ordered TiNiGe0.5Si1.5 (Pm), +3% biaxial strain in the (001) plane, other dimensions held by LDA → computed band gap 0.00 eV
AsNa3Se3 (P213), +2.4% biaxial strain in the (001) plane by PET-MAD-S 1.6 (machine-learned potential) → volume 25.9 Å³ per atom
intermetallic KBi2 (Fd-3m), +3.6% biaxial strain in the (001) plane by PBEsol (remark: doubtful: the k-mesh, or the interpolation on it, may be too coarse) → volume 35.9 Å³ per atom
intermetallic Ru2RhPt (P3m1), -3.6% uniaxial strain along [1-100] by PBE (remark: doubtful: the k-mesh, or the interpolation on it, may be too coarse) → density of states within about 0.2 eV of the Fermi level 1.192 states/eV per atom
4H-CSi, +2% biaxial strain in the (0001) plane, other dimensions held by HSE06@PBE → computed band gap 3.09 eV [measured: unstrained CSi (4H, P63mc): band gap 3.27 eV (298 K)]
As2B5P3 (R3m) by r²SCAN → computed band gap 1.25 eV
chromium oxide (CrO3) (Ama2) by r²SCAN+D3(BJ) (remark: doubtful) → mean distance to the nearest neighbour 1.627 Å
cesium cobalt chloride (CsCoCl3) (P63/mmc) by PBE → density of states within about 0.2 eV of the Fermi level 0.755 states/eV per atom, spin polarisation near the Fermi level -99.91 %, largest spin moment on one atom 2.479 μB [measured: ordered moment 3.11 μB (single crystal, for Co, neutron diffraction)]
rubidium scandium hafnium oxide (RbScHf2O6) (Amm2) by GLLB-SC → mean electron mass 1.76 electron masses
ordered In0.5Ga0.25Al0.25P (P-4m2) by r²SCAN → lowest optical phonon at the zone centre (negative if imaginary) 65.58 cm⁻¹
tantalum zirconium carbide (TaZrC2) (R-3m), on the lattice of HfZrC2 by r²SCAN → computed band gap 0.00 eV
Li2SrGeS4 (I-42m), -0.8% biaxial strain in the (001) plane by LDA → lattice constant a 6.401 Å, lattice constant c 7.633 Å, density 3.210 g/cm³, mean distance to the nearest neighbour 2.352 Å, shortest distance from Sr to its first shell of neighbours 3.002 Å, longest distance from Sr to its first shell of neighbours 3.125 Å [measured: unstrained Li2SrGeS4 (tetragonal, I-42m): density 3.027 g/cm³ (X-ray density); unstrained Li2SrGeS4 (I-42m): a = 6.542, c = 7.751 Å (293 K, diffraction)]